Computed values

* TiSi3O8 (space group Fmm2): PBEsol formation energy -2.91 eV per atom
* beta-HgS (space group F-43m): LAK volume 27.7 Å³ per atom [experiment: volume = 25.05 Å³/atom (diffraction)]